First-principles data

We ran GAM on B₃N₂P in I-4m2 (-0.8% uniaxial strain parallel to [110]) and found that its strain energy is 0.844 meV atom⁻¹ and its uniaxial normal stress (compression negative) is -3.974 GPa.
When SrSi2-type BaSi₂ (-2% biaxial strain parallel to (111)) is calculated with PBEsol, the volume per atom is 24 Å^3/atom. When unstrained BaSi2 (P-3m1) is measured, the volume is 25.20 Å³/atom (diffraction).
When BaSrSn in F-43m is calculated with LC-ωPBE, the computed direct band gap is 4.614 eV.
We ran r²SCAN+SOC on Ca2LaTaO6 in R-3 (at 20 GPa) and found that its volume per atom is 13 Å^3/atom.
When TaRuNiCu intermetallic in Pmmm is calculated with HSE12, the volume per atom is 13 Å^3/atom.
We ran LDA on In₂Au₂Pd intermetallic in P-3m1 and found that its electronic DOS in a window of about ±0.2 eV centered on the Fermi energy is 0.376 states/eV per atom.
When ordered Rb₀.₅K₀.₅ZnAs in P-3m1 is calculated with HSE06, the D_calc is 4.016 g/cm3, the mean nearest-neighbor separation is 2.845 Å, the length of lattice vector a is 4.251 Å, the lattice constant c is 10.70 Å and the As-site bond length averaged over the 3 nearest neighbours is 2.455 Å.
When TiV5C4N2 in C2 is calculated with PET-OMAD-S (machine-learned potential), the volume per atom is 9 Å^3/atom.
We ran MS-B86bl on CdPb₃Ga₄O₁₀ (cadmium lead gallium oxide) in P1 and found that its computed energy gap is 2.4 eV.
When ordered HgSn₀.₅Si₀.₅P₂ in I-4 is calculated with HSE06, the computed energy gap is 1.2 eV.
We ran r2SCAN on Sc₂Se (scandium selenide) in P6₃mc and found that its softest optical mode frequency at q = 0 (negative if unstable) is 58.94 cm-1.
When CsBeAs (cesium beryllium arsenide) in P4/nmm is calculated with r2SCAN (remark: doubtful: two programs disagree under PBEsol), the me* is 0.44 m0.
We ran PBEsol on NbMoAl₆ intermetallic in P4/mmm and found that its electronic DOS in a window of about ±0.2 eV centered on the Fermi energy is 0.499 states/eV per atom.
We ran r2SCAN on PbZrO₃ (lead zirconium oxide) in P2₁/m (at 8 GPa) and found that its longest Zr bond length in the first coordination shell is 2.283 Å and its (V − V0)/V0 is -6.346 %.
We ran LDA on InSe₃ (indium selenide) in P1 and found that its computed energy gap is 0.4 eV.
We ran r²SCAN+D3(BJ) on TeO3 in Pnnm (remark: without LO-TO splitting) and found that its top zone-centre optical mode is 846 cm-1.
When stannite SnZnCu₂Se₄ (-0.8% uniaxial strain parallel to [110]) is calculated with PET-OMAD-S (machine-learned potential), the volume per atom is 23 Å^3/atom. When unstrained SnZnCu2Se4 (I-42m) is measured, the volume is 22.93 Å³/atom (diffraction).
When CsIBr₂ in R-3m is calculated with HSE06, the volume per atom is 43 Å^3/atom.
We ran HLE17 on AsCl2Br in P1 (at 8 GPa) and found that its computed direct band gap is 2.016 eV.
We ran r2SCAN on MoO₃ (molybdenum oxide) in P6₃ (+1.2% biaxial strain parallel to (10-10)) and found that its strain energy is 2.006 meV atom⁻¹ and its half-trace of the in-plane stress tensor (compression negative) is 2.147 GPa.
We ran HSE06 on MoC (molybdenum carbide) in Cmcm (at 12 GPa) and found that its computed energy gap is 0.0 eV. Experiment gives MoC (NaCl type, Fm-3m) at ambient pressure a band gap of 0 eV (a metal, no gap).
We ran HSE03 on LaPdGaN (lanthanum palladium gallium nitride) in P4/nmm and found that its volume per atom is 18 Å^3/atom.
We ran PBEsol on Tl2PbI4 in C2/m and found that its mean I–neighbor distance (4 nearest neighbors) is 3.351 Å.
When Ni2In2SnSb in P-4m2 (on the lattice of Au2In2SnSb) is calculated with PBEsol, the electronic DOS in a window of about ±0.2 eV centered on the Fermi energy is 0.585 states/eV per atom, the free-carrier plasma energy averaged over all directions is 4.123 eV, the basal-plane Drude plasma energy ħω_p is 4.338 eV, the c-axis Drude plasma frequency is 3.656 eV, the (ρλ)_avg over directions is 17.28 10⁻¹⁶ Ω m² and the basal-plane resistivity scaling figure of merit (ρ0λ) is 15.76 10⁻¹⁶ Ω m².